DFT results

We ran r²SCAN on 413 MAX phase AlN₃Ti₄ and found that its volume is 11 Å3/atom. Experiment gives it a volume of 11.33 Å³/atom (diffraction). When Rb2HfI6 [Fm-3m] is calculated with r²SCAN+rVV10, the volume is 42 Å3/atom.